DFT results

DSH gives BeMg$_{2}$Te$_{5}$Zn$_{2}$ [R3m, No. 160] (uniaxial [1-100] strain of +2.4%, laterally clamped) a calculated direct gap E$_{g}$,dir of 3.017 eV.
SevenNet-l3i5 (machine-learned potential) gives BaO$_{6}$Os$_{2}$ [P-31m, No. 162] a lowest q = 0 optical phonon frequency ν$_{opt}$ (minus sign if imaginary) of 80.02 cm⁻¹.
HSE06 gives As$_{2}$La$_{6}$SbTe$_{3}$ [C2/m, No. 12] a calculated E$_{g}$ of 0.00 eV.
r²SCAN gives Ge$_{3}$SnV$_{4}$Zr$_{4}$ [I4mm, No. 107] a bulk modulus of 149 GPa.
AM05 gives AlRbSi [P-6m2, No. 187] a volume of 30.1 Å^3/atom.
PBEsol+D3(BJ) predicts that Cl$_{6}$CsLi$_{4}$Rb [C2/m, No. 12] has a ΔH$_{f}$ of -2.04 eV atom⁻¹.
HSE06 gives Ga2SeTe2 [Cc] (-1.5% biaxial strain in the (010) plane) a calculated direct gap E$_{g}$,dir of 1.895 eV. When unstrained Ga2SeTe2 (defect zincblende with ordered vacancy planes, F-43m) is measured, the band gap is 1.22 eV (optical transmission and reflectance).
r²SCAN gives PtZn$_{3}$ [P4/mmm, No. 123] a volume of 14.4 Å^3/atom.